Computed values

At the AM05 level, rhombohedral InBiS₂ [R-3m, #166] shows an E_form of -0.44 eV/atom.
According to r2SCAN, monoclinic RbSnInBr₄Cl₂ [C2, #5] has a V/N of 37.3 Å³ per atom.
According to HSE06+D3, HgO [P3221] (+1.6% uniaxial strain along [0001]) has a frequency of the lowest Γ-point optical mode (negative values denote imaginary frequencies) of 33.17 1/cm.
According to PBEsol, orthorhombic MnCoIrSn [Pmmm, #47] has a total magnetic moment per atom of 1.15 μ_B/atom.
According to PET-MAD-S 1.6+D3(BJ) (machine-learned potential), tetragonal TiSnS₄ [I-4, #82] has a stiffness matrix element C44 of 20.36 GPa, a VRH Poisson's ratio of 0.239, a polycrystalline longitudinal sound velocity of 3.429 km s⁻¹, a v_t (polycrystal) of 2.007 km s⁻¹ and a Debye temperature from elastic constants of 224.6 K.
According to QSGW, wurtzite BP (-3.6% uniaxial strain along [0001]) has a computed electronic band gap of 1.86 eV. Experiment gives unstrained BP (F-43m) a band gap of 2.0 eV (298 K).
According to sX-LDA, zinc-blende BeS [F-43m] (+2% biaxial strain in the (110) plane) has a V/N of 14.3 Å³ per atom.
According to PET-OMAD-S (machine-learned potential), monoclinic Sr₅AsP₇ [Cm, #8] has a V/N of 25.3 Å³ per atom.
At the HSE06 level, Hg4SSeTe2 [I-42m] (+2.4% uniaxial strain along [110], other dimensions held) shows an energy difference ΔE with respect to the unstrained lattice of 3.853 meV per atom and a uniaxial stress σ (positive in tension) of 1.688 GPa.
According to PBEsol, tetragonal EuC₂ [I4/mmm, #139] has a V/N of 15.5 Å³ per atom. Measurements on EuC2 (C2/c) find a volume of 18.70 Å³/atom (298 K, diffraction).
At the r2SCAN level, tetragonal Sc₂RuZn₂ [I4/mmm, #139] shows a cell parameter a of 3.234 Å, a c-axis lattice parameter of 16.20 Å, a density ρ of 6.309 g cm⁻³ and a nearest-neighbor distance averaged over all atoms of 2.695 Å.
At the mBJ level, cubic SrMgAlNbO₆ [F-43m, #216] shows a strong-absorption edge at α = 10 × 10⁴ cm⁻¹ of 4.793 eV, a reflectance (589 nm) of 11.72 %, a RI at 589 nm of 2.041, an extinction coefficient at 589 nm of 0.000, a RI at 193 nm of 1.499 and an extinction coefficient at 193 nm of 0.821.
At the r2SCAN level, trigonal HfNb₅C₃N₃ [P3m1, #156] shows a V/N of 11.1 Å³ per atom.
According to r2SCAN, rhombohedral MgZn₄Se₂Te₃ [R3m, #160] (+2% uniaxial strain along [1-100], other dimensions held) (remark: without LO-TO splitting) has a highest Γ-point phonon frequency of 296 1/cm.
According to HSE06+D3, rhombohedral CNH₆F [R3m, #160] (+1.5% biaxial strain in the (0001) plane, other dimensions held) has a nearest-neighbor distance averaged over all atoms of 1.129 Å, a min. F–1NN distance of 1.617 Å and a distance from F to its farthest first-shell neighbor of 1.617 Å.
According to r2SCAN, InVO₄-III has a distance from V to its farthest first-shell neighbor of 1.773 Å.